DFT results

orthorhombic copper diselenide | DFT-PBE | unit-cell parameter a 5.061 Å | length of lattice vector b 6.226 Å | c lattice constant 3.814 Å | mass per unit volume 6.121 g/cm³ | mean NN distance 2.442 Å | shortest interatomic distance d_min 2.374 Å; vs experimental value: a = 5.025, b = 6.194, c = 3.745 Å (diffraction, on the paper's own axes)
Li2AgF5 (Cmcm) | DFT-PBE | unit-cell parameter a 4.637 Å | length of lattice vector b 10.29 Å | c lattice constant 9.707 Å | mass per unit volume 3.108 g/cm³ | mean NN distance 1.898 Å | average distance from Ag to its 4 nearest neighbors 1.967 Å
Mg2SiGeO6 (Cm) | DFT-PBE | unit-cell parameter a 11.03 Å | length of lattice vector b 2.911 Å | c lattice constant 6.437 Å
Al2BaTe4 (I422) | DFT-PBEsol | unit-cell parameter a 8.462 Å | c lattice constant 6.649 Å | mass per unit volume 4.894 g/cm³ | mean NN distance 2.768 Å | shortest interatomic distance d_min 2.637 Å
Ca2Si3C (R32) | DFT-PBE | unit-cell parameter a 8.359 Å | c lattice constant 10.67 Å
Pt3Li2B (P4332) | DFT-PBEsol | unit-cell parameter a 6.756 Å | mass per unit volume 13.14 g/cm³ | mean NN distance 2.290 Å | shortest interatomic distance d_min 2.148 Å; vs experimental value: a = 6.755 Å (diffraction)
In2NSb (P-4m2), S_N defect, substituted fraction x = 1/8 | DFT-PBEsol | unit-cell parameter a 4.051 Å | c lattice constant 5.964 Å | mean distance between the dopant and its 4 nearest neighbours 2.742 Å | lattice volume change on a per-atom basis 3.516 %
Ga2SrAs2 (P2/m), Zn_Ga defect (site 3 of 4), 12.5% Zn-doped | DFT-PBEsol | unit-cell parameter a 9.464 Å | length of lattice vector b 4.076 Å | c lattice constant 12.51 Å | mean distance between the dopant and its 4 nearest neighbours 2.469 Å | lattice volume change on a per-atom basis -0.438 %
Ta2ZrC3 (P-3m1) | DFT-PBEsol | unit-cell parameter a 3.188 Å | c lattice constant 7.823 Å
alpha-quartz beryllium fluoride | DFT-r2SCAN (remark: doubtful) | unit-cell parameter a 4.670 Å | c lattice constant 5.136 Å | mean NN distance 1.546 Å | shortest interatomic distance d_min 1.546 Å; vs experimental value: a = 4.75, c = 5.188 Å (quartz type)
3C-SiC (F-43m) | DFT-PBEsol | unit-cell parameter a 4.356 Å | mass per unit volume 3.222 g/cm³ | mean NN distance 1.886 Å | closest contact distance among atoms other than hydrogen 1.886 Å; vs experimental value: a = 4.36 Å (β (cubic)), density = 3.22 g/cm³ (β, face-centered cubic, X-ray density)
In2GaSb3 (P3m1), Hf substituting for In (site 2 of 2), 1 in 8 | DFT-r2SCAN | unit-cell parameter a 4.538 Å | c lattice constant 11.17 Å | mean distance between the dopant and its 4 nearest neighbours 2.786 Å | lattice volume change on a per-atom basis -0.110 %